DFT results

At the rev-vdW-DF2 level, monoclinic AlSe in No. 12 shows a mean atomic volume of 25.7 Å^3/atom.
According to DFT-PBE, CoCuSn2 in P-6m2 has a mean atomic volume of 18.2 Å^3/atom.
At the MACE-MPA-0 (machine-learned potential) level, tetragonal W<sub>2</sub>Al in No. 136 shows a mean atomic volume of 15.3 Å^3/atom.
At the SevenNet-l3i5 (machine-learned potential) level, tetragonal Ni<sub>2</sub>Cu<sub>2</sub>N in No. 123 shows a mean atomic volume of 10.9 Å^3/atom.
At the CHGNet 0.3.0 (machine-learned potential) level, triclinic CuFeV<sub>4</sub>O<sub>12</sub> in No. 2 (+0.5% uniaxial strain along [100]) shows a mean atomic volume of 13.4 Å^3/atom.
According to DFT-PBE, cubic BaSnN<sub>3</sub> in No. 221 has a mean atomic volume of 15.8 Å^3/atom.
According to PET-OMAD-S (machine-learned potential), cubic RuAgO<sub>3</sub> in No. 227 (+1% uniaxial strain along [111]) has a mean atomic volume of 12.4 Å^3/atom.
According to DFT-PBEsol, cubic MnGa<sub>4</sub> in No. 229 (+2.4% biaxial strain in the (001) plane) has a mean atomic volume of 17.4 Å^3/atom.
At the MACE-MPA-0+D3(BJ) (machine-learned potential) level, monoclinic HfZr<sub>2</sub>GeO<sub>8</sub> in No. 10 shows a mean atomic volume of 12.1 Å^3/atom.
At the rev-vdW-DF2 level, MgCu3O4 in Amm2 shows a mean atomic volume of 11.6 Å^3/atom.
According to PET-OMat-S (machine-learned potential), hexagonal HfV in No. 187 has a mean atomic volume of 18.3 Å^3/atom.
According to DFT-r2SCAN, tetragonal Ba<sub>2</sub>HfZrO<sub>6</sub> in No. 123 has a mean atomic volume of 14.7 Å^3/atom.
According to DFT-PBEsol, monoclinic Nb<sub>2</sub>AsP in No. 8 (+1% uniaxial strain along [001]) has a mean atomic volume of 16.4 Å^3/atom.
According to PET-OMat-S (machine-learned potential), monoclinic Ta<sub>3</sub>VO<sub>10</sub> in No. 6 (at 3 GPa) has a mean atomic volume of 13.4 Å^3/atom.
According to TPSS, orthorhombic In<sub>2</sub>AlAsSb<sub>2</sub> in No. 22 (-1.5% biaxial strain in the (001) plane) has a mean atomic volume of 24.2 Å^3/atom.
At the DFT-r2SCAN level, monoclinic ZrTiO<sub>4</sub> in No. 13 (+2% biaxial strain in the (010) plane) shows a mean atomic volume of 13.1 Å^3/atom.
In experiments on Hf (P63/mmc), the volume is 22.38 Å³/atom (diffraction). At the PET-OMat-S (machine-learned potential) level, Hf in Ibam shows a mean atomic volume of 22.6 Å^3/atom.
According to MACE-MPA-0+D3(BJ) (machine-learned potential), monoclinic Li<sub>2</sub>GaAlO<sub>4</sub> in No. 7 has a mean atomic volume of 10.6 Å^3/atom.
As measured, In (I4/mmm) has a volume of 26.02 Å³/atom (diffraction). According to revPBE, In in I4/mmm has a mean atomic volume of 28.0 Å^3/atom.
According to AM05, SiPbN2F2 in Cmmm (at 7.5 GPa) has a mean atomic volume of 11.3 Å^3/atom.
At the DFT (LDA) level, monoclinic Sn<sub>3</sub>Si<sub>5</sub> in No. 8 (-3.6% uniaxial strain along [100]) shows a mean atomic volume of 23.9 Å^3/atom.
At the PBE+D3(BJ) level, monoclinic HfSn<sub>3</sub>S<sub>8</sub> in No. 10 (-0.5% biaxial strain in the (001) plane) shows a mean atomic volume of 22.2 Å^3/atom.
According to PET-MAD-S 1.6 (machine-learned potential), Ti3MoSi4 in Pm (+2% uniaxial strain along [010]) has a mean atomic volume of 14.6 Å^3/atom.
According to DFT-PBEsol, SrCaTi2O6 in P4mm has a mean atomic volume of 11.7 Å^3/atom.
According to PET-OMat-S (machine-learned potential), trigonal TiCrN<sub>2</sub> in No. 164 (+0.5% biaxial strain in the (0001) plane) has a mean atomic volume of 9.3 Å^3/atom.
Experimentally, FeS2 (Pnnm) has a volume of 13.61 Å³/atom (diffraction). At the DFT (LDA) level, marcasite FeS<sub>2</sub> in No. 58 shows a mean atomic volume of 12.8 Å^3/atom.
According to DFT-PBE, rhombohedral PdHfO<sub>3</sub> in No. 148 (+1% uniaxial strain along [0001]) has a mean atomic volume of 12.9 Å^3/atom.
According to PET-OMat-S (machine-learned potential), tetragonal Ag<sub>4</sub>VO<sub>4</sub> in No. 82 (-0.5% biaxial strain in the (100) plane) has a mean atomic volume of 15.3 Å^3/atom.
In experiments on AgBiSe2 (R-3m), the volume is 24.77 Å³/atom (diffraction). At the DFT (LDA) level, rhombohedral AgBiSe<sub>2</sub> shows a mean atomic volume of 23.3 Å^3/atom.
According to PBE+D3(BJ), orthorhombic AlB<sub>3</sub>N<sub>4</sub> in No. 25 (at 2 GPa) has a mean atomic volume of 9.8 Å^3/atom.
According to SevenNet-l3i5+D3(BJ) (machine-learned potential), orthorhombic In<sub>6</sub>AlAs<sub>4</sub>Sb<sub>3</sub> in No. 44 (-0.5% biaxial strain in the (001) plane) has a mean atomic volume of 30.3 Å^3/atom.
According to DFT-PBEsol, CdZn4Te5 in I-4m2 (at 2 GPa) has a mean atomic volume of 28.0 Å^3/atom.